We ran GGA-PBEsol on cubic titanium orthosilicate in F-43m (cell parameters taken from SnSiO4) and found that its average nearest-neighbor distance ⟨dNN⟩ is 1.699 Å and its mean distance between the titanium site and the 4 closest atoms is 1.852 Å. When orthorhombic Ge2SSe in Pmn21 is calculated with GGA-PBE, the average electron effective mass is 0.28 mₑ. When tetragonal manganese chromite in I41md is calculated with PET-OMat-S (machine-learned potential) (remark: doubtful), the average volume per atom is 11.4 Å³ per atom. When MnCr2O4 (Fd-3m) is measured, the volume is 10.72 Å³/atom (diffraction). When orthorhombic Mn3O8V in Pmmm ((010) plane strained biaxially by +1.5%, remaining dimensions unchanged) is calculated with GGA-PBE (remark: doubtful), the total magnetic moment per atom is 0.32 Bohr magnetons per atom. When trigonal HfS6SnZr in P3m1 is calculated with HSE06@PBE, the calculated electronic band gap is 1.72 eV. We ran optB88-vdW on 1T-hafnium diselenide in P-3m1 and found that its arithmetic mean of the Voigt and Reuss shear moduli is 22.85 GPa, its VRH-averaged elastic modulus E is 56.30 GPa, its C11 is 119.9 GPa, its C12 is 24.90 GPa and its C13 is 9.89 GPa. We ran GGA-PBEsol on monoclinic Ge4Se5Sn in Cm and found that its shortest Se nearest-neighbour distance is 2.659 Å and its longest Se–X distance (X = first-shell neighbor) is 3.042 Å. When orthorhombic Ba2Mn4O8Y in Cmmm is calculated with PBE+U, the total magnetic moment per atom is 1.22 Bohr magnetons per atom. When Pd2NiPtGe4 in Pm (+3% biaxial strain in the (100) plane) is calculated with GGA-PBEsol, the mean density of states in a window of roughly ±0.2 eV centred on EF is 0.354 states/eV per atom, the E(ε) − E(0) is 15.15 meV atom⁻¹ and the mean in-plane stress (negative in compression) is 4.602 GPa. We ran GGA-PBE on NaLiMn2Se4 in Pm and found that its ΔEf is -0.57 eV per atom. We ran r2SCAN+D3(BJ) on hexagonal indium(III) nitride in P-6m2 (optimized from the WC prototype) and found that its calculated electronic band gap is 0.00 eV. When InN (P63mc) is measured, the band gap is 0.7 eV (photoluminescence). When Ag3Cu2NiSn2 in R3m (at 8 GPa) is calculated with LDA, the calculated electronic band gap is 0.00 eV. We ran LDA on rhombohedral AgSn in R-3m and found that its mean density of states in a window of roughly ±0.2 eV centred on EF is 0.318 states/eV per atom and its structural energy difference relative to the P3m1 form is -47.17 meV atom⁻¹. We ran GGA-PBEsol on KLaZr2O6 in I-42m (+3% biaxial strain in the (100) plane) (remark: doubtful) and found that its average electron effective mass is 1.46 mₑ. When trigonal Se3TeW2 in P3m1 ((0001)-plane biaxial strain: +3%) is calculated with rev-vdW-DF2, the (0001) out-of-plane strain is -1.347 %. We ran GGA-PBE on tetragonal AlAsPbSe in P4/mmm and found that its lowest optical-branch frequency at the BZ center (negative for an imaginary mode) is -107.8 1/cm. When trigonal CdSeTeZn in P3m1 ((0001) plane strained biaxially by +1%, remaining dimensions unchanged) is calculated with PET-OMat-S (machine-learned potential), the E(ε) − E(0) is 1.647 meV atom⁻¹ and the mean in-plane stress (negative in compression) is 0.868 GPa. When Rh in Fm-3m is calculated with AM05, the average volume per atom is 13.5 Å³ per atom. Experimentally, it has a volume of 13.75 Å³/atom (diffraction). When cubic GeO3Ti in Pm-3m is calculated with GGA-PBE, the lowest optical-branch frequency at the BZ center (negative for an imaginary mode) is -236.1 1/cm, the ⟨ε∞⟩ is 9.661, the isotropically averaged refractive index n(λ → ∞) is 3.108 and the refractive index difference ne − no is 0.000. When hexagonal germanium oxide in P6322 is calculated with GGA-PBEsol, the D_calc is 3.292 g/cm3, the average nearest-neighbor distance ⟨dNN⟩ is 1.738 Å, the lattice parameter along the a axis is 5.141 Å, the unit-cell parameter c is 9.224 Å and the mean distance between the germanium site and the 4 closest atoms is 1.745 Å. Measurements on GeO2 (α) find a density of 6.239 g/cm³. We ran rSCAN on PtCu4 in R-3m and found that its mean density of states in a window of roughly ±0.2 eV centred on EF is 0.322 states/eV per atom. When HfMn6Sn6 in P6/mmm (-0.75% uniaxial strain along [0001]) is calculated with GGA-PBEsol, the mean density of states in a window of roughly ±0.4 eV centred on EF is 0.546 states/eV per atom, the spin polarization around the Fermi energy is -2.44 %, the max. atomic spin moment ms is 2.237 Bohr magnetons, the E(ε) − E(0) is 0.845 meV atom⁻¹ and the σ (uniaxial, tension positive) is -1.983 GPa. When unstrained HfMn6Sn6 (P6/mmm) is measured, the ordered moment is 2.18 μB (for Mn, at 2 K, by neutron diffraction). We ran rSCAN on fcc Ir in Fm-3m (at 15 GPa) and found that its calculated electronic band gap is 0.00 eV. Experiment gives Ir (fcc, Fm-3m) at ambient pressure a band gap of 0 eV (a metal, no gap). We ran MACE-MPA-0 (machine-learned potential) on monoclinic Ni7Pd in P2/m ((001)-plane biaxial strain: -1.5%) and found that its E(ε) − E(0) is 7.278 meV atom⁻¹ and its mean in-plane stress (negative in compression) is -6.979 GPa.